Task: estimate the DFT-PBEsol result for Pb2SSe (P3m1).
Answer: formation energy -0.48 eV/atom

Q: What does mBJ give for Li3PS4 (I-42m)?
A: The mean electron effective mass is 1.46 m_e.

Task: estimate the PET-OMAD-S (machine-learned potential) result for Zr2Ti2SiGe (C2/m) (superlattice with a 2 + 2 repeat).
Answer: formation energy -0.74 eV/atom

Q: What does DFT-PBEsol give for AuCsTe (Pmma) (remark: doubtful)?
A: The hole mass (harmonic mean over directions) is 0.598 m_e.

Task: estimate the PBE+D3(BJ) result for ZrHfS4 (P-3m1) (superlattice with a 4 + 4 repeat).
Answer: calculated band gap 0.67 eV

Q: What does PBE+D3 give for a sheet of GaS (two monolayers in the same orientation, sulfur above gallium)?
A: The electron affinity is 3.93 eV.

Task: estimate the DFT-PBE result for Nb3Ta3Sb2 (R32) (superlattice with a 1 + 1 repeat).
Answer: density of states within about 0.4 eV of the Fermi level 0.535 states/eV per atom

Q: What does DFT (LDA) give for ScLiSeS (P-6m2) (superlattice with a 1 + 1 repeat)?
A: The hole mass (harmonic mean over directions) is 0.635 m_e.

Task: estimate the DFT (LDA) result for a sheet of Bi2Se2Te (2L, θ = 180°, Se atop Bi).
Answer: ionization energy 5.73 eV

Q: What does PBE+D3 give for a sheet of InSe (bilayer, 0° twist, Se at the hollow site)?
A: The ionization energy is 5.63 eV.

Task: estimate the DFT-PBE result for Zn4S2TeSe (P-4m2) (superlattice with a 1 + 1 repeat).
Answer: formation energy -0.65 eV/atom

Task: estimate the DFT-PBEsol result for wurtzite ZnSe (P63mc).
Answer: lattice constant a 3.980 Å, lattice constant c 6.540 Å, density 5.345 g/cm³, mean distance to the nearest neighbour 2.441 Å and mean distance from Zn to its 4 nearest neighbours 2.442 Å
When it is measured, a = 4 Å (wurtzite, metastable phase) and the density is 5.266 g/cm³ (wurtzite).

Task: estimate the LAK result for InGaPBi (P3m1) (remark: doubtful: it includes the strain energy of another functional's geometry).
Answer: formation energy -0.04 eV/atom

Task: estimate the LDA (VWN) result for ZrAlFe4 (F-43m) (1 + 1 superlattice).
Answer: density of states within about 0.4 eV of the Fermi level 0.878 states/eV per atom, spin polarisation near the Fermi level -4.83 % and largest spin moment on one atom 1.515 μB

Task: estimate the PET-OMat-S (machine-learned potential) result for Co2WMoTa4 (P4/nmm) (superlattice with a 2 + 2 repeat).
Answer: shear modulus (Hill average) 87.26 GPa and Young's modulus (Hill average) 229.0 GPa

Task: estimate the MACE-MPA-0 (machine-learned potential) result for Ni2PtFe (Pmm2).
Answer: elastic Debye temperature 401.9 K

Q: What does DFT-PBEsol give for CaCdAsH (P4/mmm) (2 + 2 superlattice)?
A: The volume is 19.5 Å³/atom.

Task: estimate the DFT (LDA) result for half-Heusler PtTiGe.
Answer: static dielectric constant 23.8

Q: What does PET-OMat-S (machine-learned potential) give for NaCl-type HgO?
A: The volume is 15.0 Å³/atom.
When HgO (Imm2) is measured, the volume is 16.13 Å³/atom (diffraction).

Task: estimate the PBE0@PBE result for a sheet of BiSbSe2Te (2L, θ = 180°, Se atop Sb).
Answer: electron affinity 4.22 eV

Task: estimate the DFT-PBE result for TiZrSi2N4O2 (P1) (superlattice with a 2 + 2 repeat).
Answer: volume 15.0 Å³/atom

Q: What does HSEsol give for a sheet of CdBr2 (two monolayers in the same orientation, bromine above cadmium)?
A: The ionization energy is 8.09 eV.

Task: estimate the DFT-PBE result for Pb2Al4CaBaSi2 (P3m1) (superlattice with a 1 + 1 repeat).
Answer: volume 26.2 Å³/atom

Q: What does DFT-PBEsol give for LiBiTi2O6 (R3)?
A: The formation energy is -2.51 eV/atom.

Task: estimate the optB88-vdW result for CuAu-ordered GaAlAs2.
Answer: mean electron effective mass 0.08 m_e

Task: estimate the DFT-PBE result for VGeO4 (Cmmm) (1 + 1 superlattice).
Answer: largest spin moment on one atom 0.850 μB

Task: estimate the DFT (LDA) result for a sheet of WS2.
Answer: calculated band gap 2.00 eV

Q: What does DFT-r2SCAN give for paraelectric hexagonal MnYO3?
A: The net magnetic moment is 0.80 μB/atom.
Measurements on MnYO3 (hexagonal, P63cm) find a saturation moment per atom of 0.04 μB (in a saturating field, average per Mn over oxygen-deficient strained film on Al2O3 with coexisting ferromagnetic and antiferromagnetic regions, SQUID magnetometry).

Q: What does DFT-r2SCAN give for AlScLa2O6 (P4/mmm) (superlattice with a 2 + 2 repeat)?
A: The density is 6.125 g/cm³, the mean distance to the nearest neighbour is 2.091 Å, the lattice constant a is 3.945 Å, the lattice constant c is 15.53 Å, the mean distance from Al to its 6 nearest neighbours is 1.923 Å and the mean distance from Sc to its 6 nearest neighbours is 2.001 Å.

Q: What does r²SCAN+D3(BJ)+SOC give for a sheet of WSSe (two monolayers in the same orientation, sulfur above selenium) (remark: doubtful)?
A: The ionization energy is 4.32 eV.

Task: estimate the DFT-PBE result for GdLaO3 (P3m1).
Answer: largest spin moment on one atom 6.884 μB

Task: estimate the DFT-PBEsol result for CuNi2Co (P3m1).
Answer: lattice constant a 2.459 Å, lattice constant c 8.119 Å, density 9.369 g/cm³, mean distance to the nearest neighbour 2.437 Å and mean distance from Co to its 12 nearest neighbours 2.465 Å